DFT results

We ran DFT-PBEsol on trigonal LiCrTe2 (lithium chromium telluride) in #164 (120° spin-spiral state) and found that its mean distance to the closest neighbouring atom is 2.767 Å.
In the lab, unstrained V3Si (Pm-3n) shows a volume of 13.15 Å³/atom (diffraction). When A15 V3Si (+1.5% uniaxial strain parallel to [111]) is calculated with PET-OMAD-S (machine-learned potential), the mean atomic volume is 13 Å³ per atom.
We ran DFT (LDA) on Ca2MgAu4Ga3 in P-4m2 (remark: doubtful: it includes the strain energy of another functional's geometry) and found that its formation enthalpy is -0.6 eV/atom.
We ran DFT-r2SCAN on Ta2NbW5 in Fmmm and found that its unit-cell edge length a is 6.414 Å, its cell parameter along the b axis is 6.418 Å, its unit cell dimension c is 12.85 Å, its ρ_calc is 17.25 g/cc and its mean distance to the closest neighbouring atom is 2.773 Å.
When tetragonal Nb-Mo compound Nb2Mo5 in #139 (-1.6% uniaxial strain parallel to [110]) is calculated with DFT-HSE06, the density of states N(E) averaged over approximately EF ± 0.2 eV is 0.395 states/eV per atom.
We ran DFT-PBEsol on ZnSc2HfO6 in P-6m2 and found that its mean atomic volume is 12 Å³ per atom.
When Co6GaAl5 in Cmmm is calculated with WC, the density of states N(E) averaged over approximately EF ± 0.4 eV is 0.520 states/eV per atom.
When rhombohedral Ru2Sb3 (ruthenium antimonide) in #167 (lattice fixed to that of Fe2Sb3) is calculated with v2-sregTM, the density of states N(E) averaged over approximately EF ± 0.2 eV is 0.552 states/eV per atom.
When triclinic C6H8O4 in #1 is calculated with r2SCAN+D3(BJ), the calculated Eg^dir is 3.685 eV.
When hexagonal CaAgAs (calcium silver arsenide) in #186 is calculated with DFT-PBEsol, the formation enthalpy is -0.8 eV/atom.
We ran DFT (LDA) on orthorhombic Na2CoSe2 (sodium cobalt selenide) in #72 (moments aligned ↑↑↓) and found that its density of states N(E) averaged over approximately EF ± 0.4 eV is 0.783 states/eV per atom, its degree of spin polarisation around EF is -1.45 % and its maximum local spin moment is 0.870 Bohr magnetons.
When orthorhombic Ta3ZnN (tantalum zinc nitride) in #63 is calculated with DFT-PBEsol, the compression modulus is 242 GPa.